DFT-PBEsol run on Cr3Mo3Si2 (R-3), at 2.5 GPa finished: volume = 12.7 Å³/atom
PET-OMAD-S (machine-learned potential) run on PtSbSe (Pmn2₁) finished: elastic Debye temperature = 186.8 K
PET-OMat-S (machine-learned potential) run on hcp iron, uniaxial strain ∥ [11̄00]: +2% finished: volume = 10.3 Å³/atom; vs expt.: unstrained Fe (Im-3m): volume 11.78 Å³/atom (diffraction)
TM run on ZrSeTe (Cm) (remark: doubtful: it includes the strain energy of another functional's geometry) finished: energy of formation = -1.16 eV/atom
DFT-r2SCAN run on Sn₃YN₄ (P6₃/mmc) finished: energy of formation = -0.12 eV/atom
DFT-PBEsol run on Sn₂AgNiPd₄ (Pmmm) (remark: without LO-TO splitting) finished: top optical phonon = 209 cm-1
r²SCAN-L run on AgZrLaN (Cmcm), +2% equibiaxial strain in (100), other strain components zero finished: density of states within about 0.2 eV of the Fermi level = 0.586 states/eV per atom
DFT-r2SCAN run on TlBiF₆ (Fm3̄m), uniaxial strain ∥ [001]: +2.4% finished: hole mass (harmonic mean over directions) = 0.746 m_e, energy relative to the unstrained cell = 5.849 meV/atom, uniaxial stress, positive in tension = 3.899 GPa
DFT-r2SCAN run on Nb2IrCo (R-3m) finished: highest zone-centre vibration of the computed cell = 218.0 cm⁻¹, largest spin moment on one atom = 1.719 μB
DFT-HSE06 run on fcc gold, uniaxial strain ∥ [110]: -1.2% finished: computed band gap = 0.00 eV; vs expt.: unstrained Au (Fm-3m): band gap 0 eV (a metal, no gap)
DFT-HSE06 run on SiGe₅N₈ (Pm) finished: computed smallest direct gap = 4.230 eV
MS-PBEl run on Mg2Ir3Ga (R-3m), on the lattice of Mg2Co3Ga finished: computed band gap = 0.00 eV